First-principles data

| Formula | Space group | Case | Method | Remark | Result | expt. |
|---|---|---|---|---|---|---|
| L12 Pt3Sn | Pm-3m | (211) surface | r2SCAN+rVV10 | - | WF 4.99 eV | - |
| Ga<sub>3</sub>ReN<sub>20</sub>O<sub>56</sub> | #1 | - | hybrid DFT (HSE06) | - | computed bandgap 1.62 eV | - |
| moganite-type AlPO<sub>4</sub> | #13 | - | derived from the study of a defect (r2SCAN, against HSE06's band edges), and from the study of self-trapping (r2SCAN, with the carrier's self-interaction removed) | - | hole-to-proton replacement energy -1.25 eV | - |
| CuSi | #71 | (110)-oriented surface | DFT (PBEsol) | - | WF 4.78 eV | - |
| Ga<sub>2</sub>FeMn | #139 | - | DFT (r2SCAN) | - | shear modulus 55 GPa; modulus of elasticity in tension 143 GPa | - |
| GaLi<sub>5</sub>Ge<sub>2</sub>O<sub>8</sub> | #4 | (031)-oriented surface | DFT (r2SCAN) | may be polar | E<sub>surf</sub> 1.07 J m-2 | - |
| Ti3C2As | P63/mmc | - | DFT (PBEsol) | - | theoretical density 5.65 g/cm3; formation energy ΔE<sub>cp</sub> relative to the most competing phases -12 meV per atom; DOS(E<sub>F</sub>) 0.59 per eV per atom | - |
| chalcopyrite MgSiP2 | I-42d | gap: HSE06, wavelength: 589, thickness: 500 | r2SCAN with independent particles and HSE06's gap | - | polarization anisotropy of the absorption onset 0.30 eV; α(589 nm) 0.00 per μm; theoretical maximum solar cell efficiency for a film 500 nm thick 4.8 %; ε<sub>∞</sub> (IPA) 7.66 | electronic permittivity 7.622 (single crystal, along c, ellipsometry) |
| HfMnNi6 | P63/mmc | - | DFT (r2SCAN) | - | mean atomic volume 11.9 Å³ per atom | - |
| Ti<sub>7</sub>CrPb<sub>8</sub>O<sub>24</sub> | #221 | - | hybrid DFT (HSE06) | - | net magnetization 0.00 μB per atom | - |
| Ag2MgGeTe4 | I-4 | (110) surface | RPBE | - | E<sub>ads</sub>(H) from RPBE 0.43 eV | - |
| In5Bi2Te | Cm | (001) surface | RPBE | - | E<sub>surf</sub> 0.14 J m-2 | - |
| Ag<sub>2</sub>SiSe<sub>3</sub> | #14 | - | DFT (r2SCAN) | - | ΔH<sub>f</sub> -0.34 eV atom⁻¹ | - |
| CuPt<sub>2</sub>Ca<sub>3</sub> | #62 | - | DFT (r2SCAN) | - | ΔH<sub>f</sub> -0.74 eV atom⁻¹ | - |
| MgCaSrP<sub>2</sub> | #36 | (130)-oriented surface | DFT (r2SCAN) | - | VBM depth below vacuum 3.58 eV | - |
| TaTiN<sub>2</sub> | #123 | - | r2SCAN+rVV10 | - | net magnetization 0.00 μB per atom | - |
| Lu7InTa8O32 | C2 | - | r2SCANh | - | net magnetization 0.00 μB per atom | - |
| LaBiO3 | R3c | Ba on La's site | the study of a defect (r2SCAN, against HSE06's band edges) | - | E<sub>form</sub> (mid-gap Fermi level, growth conditions favoring the defect) -0.16 eV | - |
| Zr2CuSb3 | P21/m | - | r2SCAN+rVV10 | - | bulk modulus K 92 GPa | - |
| AlLaSi | #109 | - | DFT (r2SCAN) | - | mean atomic volume 22.9 Å³ per atom | - |
| CoS<sub>2</sub> | #205 | - | DFT (r2SCAN) | - | computed bandgap 0.00 eV | band gap 0 eV (a metal, no gap) |
| IrV<sub>6</sub>Ge | #200 | - | DFT (r2SCAN) | - | theoretical density 8.85 g/cm3; formation energy ΔE<sub>cp</sub> relative to the most competing phases 22 meV per atom; atomisation energy per atom 5.33 eV atom⁻¹; DOS(E<sub>F</sub>) 0.99 per eV per atom | - |
| Ag<sub>2</sub>Th | #191 | (10-12)-oriented surface | r2SCAN+rVV10 | - | E<sub>surf</sub> 1.47 J m-2 | - |
| Ti<sub>5</sub>Te<sub>4</sub> | #87 | (110)-oriented surface | DFT (r2SCAN) | on (110), N next to Ti, H to Te and Ti | energy barrier for NH<sub>3</sub> dissociation from the molecularly adsorbed state (r²SCAN) 2.08 eV; dissociative adsorption barrier of gas-phase NH<sub>3</sub> (r2SCAN) 1.01 eV; E<sub>TS</sub> for NH<sub>3</sub> dissociation in r2SCAN 1.011 eV | - |
| PtAcI | #164 | - | hybrid DFT (HSE06) | - | computed bandgap 0.94 eV | - |
| Er3CuAl3Ge2 | P-62m | (21-31) surface | DFT (r2SCAN) | - | E<sub>surf</sub> 1.34 J m-2 | - |
| Ga<sub>7</sub>Bi<sub>24</sub>LuO<sub>48</sub> | #8 | - | r2SCANh | with spin-orbit coupling | formation energy ΔE<sub>cp</sub> relative to the most competing phases 93 meV per atom | - |
| PdMgDy | #189 | (11-20)-oriented surface, slab: large | BEEF-vdW, on RPBE's structures | - | C adsorption energy (BEEF-vdW) 1.76 eV; O adsorption energy (BEEF-vdW) -3.49 eV; BEEF-vdW adsorption energy of C relative to that of O 5.252 eV | - |
| rutile FeF<sub>2</sub> | #136 | - | r2SCAN+U | - | computed lowest direct bandgap 3.10 eV | - |
| Rh<sub>3</sub>Cs<sub>2</sub>S<sub>6</sub> | #12 | - | DFT (r2SCAN) | - | shear modulus 23 GPa; modulus of elasticity in tension 61 GPa | - |
| In5Se | C2/m | (11-2) surface | DFT (r2SCAN) | - | E<sub>surf</sub> 0.37 J m-2 | - |
| Na4CoO3 | Cc | neutral O vacancy | r2SCAN+U | - | total magnetic moment change ΔM upon vacancy formation 0.00 μ_B | - |